Computed values

Formula & Symmetry & Case & experiment & Method & Remark & Result \\
\hline
half-Heusler PdMnSb & - & - & - & WC & - & computed E_gap 0.00 eV \\
PbS & - & free-standing 2D crystal & - & DFT-LDA & - & m_e* 0.15 mₑ \\
PbMg2SeTe2 & Imm2, #44 & - & - & SCAN & - & mean atomic volume 35.1 Å^3/atom \\
GeSi5 & C2/m, #12 & uniaxial strain ∥ [010]: +1% & - & DFT (PBEsol) & - & lattice parameter along the a axis 20.06 angstrom; unit-cell parameter b 3.917 angstrom; c 6.685 angstrom; density 2.853 g/cm3; average nearest-neighbor distance ⟨d_NN⟩ 2.360 angstrom; shortest Si nearest-neighbour distance 2.346 angstrom \\
Sb4SeTe5 & C2/m, #12 & uniaxial strain ∥ [100]: -1.5% & - & PET-OMAD-S (machine-learned potential) & - & energy relative to the unstrained structure 0.569 meV/atom; applied uniaxial stress (σ > 0 for tension) -0.399 GPa \\
AsNbO4 & P-4m2, #115 & - & - & MACE-MPA-0 (machine-learned potential) & - & lowest ω_opt(Γ) (< 0 if imaginary) -158.9 cm^-1 \\
YC2 & I4/mmm, #139 & - & YC2 (tetragonal, I4/mmm): formation enthalpy -113 kJ/mol (298 K) & DFT (PBE) & - & enthalpy of formation 1.51 eV atom⁻¹ \\
B11 TiAg & P4/nmm, #129 & uniaxial strain ∥ [100]: -0.75% & - & EAM (force field) & - & energy relative to the unstrained structure 0.297 meV/atom; applied uniaxial stress (σ > 0 for tension) -0.669 GPa \\
Ta10Ge3Si3 & Fmm2 & -1% uniaxial strain along [100] & - & DFT (PBE) & - & mean atomic volume 16.3 Å^3/atom \\
K2SrH2Br2 & P4/mmm & - & - & r2SCAN+D3(BJ) & - & density 2.446 g/cm3; average nearest-neighbor distance ⟨d_NN⟩ 2.822 angstrom; lattice parameter along the a axis 4.674 angstrom; c 10.18 angstrom; mean Sr-site bond distance (CN = 4) 2.337 angstrom \\
TiMo2VTe8 & Pm, #6 & under biaxial strain of -3.6% in the (001) plane & - & PBE+D3(BJ) & - & lattice parameter along the a axis 6.203 angstrom; unit-cell parameter b 3.317 angstrom; c 13.54 angstrom; density 7.817 g/cm3; average nearest-neighbor distance ⟨d_NN⟩ 2.708 angstrom; shortest Te nearest-neighbour distance 2.660 angstrom \\
SrPbZrSnO6 & Pm, #6 & - & - & DFT (PBE) & - & mean Sn-site bond distance (CN = 5) 2.068 angstrom \\
SnSb & P4/mmm, #123 & uniaxial strain ∥ [110]: -0.75% & - & WC & doubtful & mean Fermi velocity ⟨v_F⟩ 11.73 10⁵ m/s \\
KCrS2 & R-3m, #166 & spin-polarized, FM & KCrS2 (R-3m): ordered moment 3.04 μB (powder, for Cr, neutron diffraction) & TPSS & - & largest single-site spin moment (m_max) 2.877 Bohr magnetons \\
rhombohedral Sb & R-3m & at 6 GPa & Sb (amorphous) at ambient pressure: band gap 0.1 eV & DFT (PBE) & - & computed E_gap 0.00 eV \\
WMoS4 & - & free-standing 2D crystal, +1.5% in-plane uniaxial strain perpendicular to the shortest lattice vector & - & DFT (PBEsol) & - & energy relative to the unstrained structure 2.589 meV/atom; 2D uniaxial stress σ (positive in tension) 2.019 N/m \\
Sn2CGe & P3m1 & - & - & optB86b-vdW & - & D(E) averaged from about 0.4 eV below to about 0.4 eV above E_F 0.300 states/eV per atom \\
Cd4SSeTe2 & Pm, #6 & - & - & DFT (PBEsol) & - & G_VRH 14.25 GPa; VRH Young's modulus 38.84 GPa; Poisson's ratio (Voigt–Reuss–Hill average) 0.363; longitudinal sound speed in the polycrystalline material 3.436 km/s; S-wave velocity of the polycrystalline material 1.595 km/s; elastic Debye temperature θ_D 171.7 K \\
stannite Cu2CdGeSe4 & - & under biaxial strain of -2.4% in the (001) plane & - & DFT (PBEsol) & - & mean atomic volume 22.3 Å^3/atom \\
TiNi3 & Pm-3m, #221 & fixed TiPt3 cell & - & DFT (PBEsol) & - & computed E_gap 0.00 eV \\
K2TaSbO6 & P4/mmm & +3% uniaxial strain along [110], other dimensions held & - & r2SCAN meta-GGA & doubtful & directional harmonic mean hole mass ⟨1/m_h*⟩⁻¹ 1.242 mₑ \\
PtPdSi2 & Pmn21, #31 & uniaxial strain ∥ [100]: +1.2% & - & SevenNet-0 (machine-learned potential) & - & mean atomic volume 15.3 Å^3/atom \\
Hf2TiVO8 & Pm & +2.25% biaxial strain in the (010) plane & - & DFT (PBEsol) & - & net spin moment 0.08 μB/atom \\
MoSi3C4 & P3m1 & - & - & DFT (PBEsol) & - & mean atomic volume 10.9 Å^3/atom \\
ScInN2 & C2/m, #12 & under biaxial strain of -1% in the (001) plane & - & DFT (PBEsol) & - & m_e* 0.42 mₑ \\
Sn2Ge2Se3Te & Pm, #6 & uniaxial strain ∥ [010]: -0.8% & - & HSE06@PBE & - & computed direct band gap 0.959 eV \\
rhombohedral BaTiO3 & R3m, #160 & under biaxial strain of -3% in the (0001) plane & - & WC & - & energy relative to the unstrained structure 26.30 meV/atom; average in-plane normal stress (+ tensile, − compressive) -11.70 GPa \\
SrAlSn & P-6m2, #187 & - & - & DFT (PBEsol) & - & computed E_gap 0.00 eV \\
LaCuOS & P4/nmm, #129 & under biaxial strain of +1.5% in the (110) plane & - & PET-OMat-S (machine-learned potential) & - & energy relative to the unstrained structure 2.998 meV/atom; average in-plane normal stress (+ tensile, − compressive) 1.873 GPa \\
Sn2STe & P4/mmm, #123 & under 1 GPa & - & DFT (PBE) & - & lattice parameter along the a axis 4.319 angstrom; c 6.147 angstrom; density 5.750 g/cm3; average nearest-neighbor distance ⟨d_NN⟩ 3.054 angstrom; shortest S nearest-neighbour distance 3.054 angstrom; longest S–neighbour distance in the first coordination sphere 3.074 angstrom \\
PbNb2O6 & R3 & +1.5% biaxial strain in the (0001) plane & - & DFT (PBEsol) & doubtful & m_e* 3.82 mₑ \\
ilmenite-type MgGeO3 & - & - & MgGeO3 (Pbca): optical gap 5.68 eV (polycrystal, 295 K, diffuse reflectance) & PBEsol0 & - & computed direct band gap 6.586 eV \\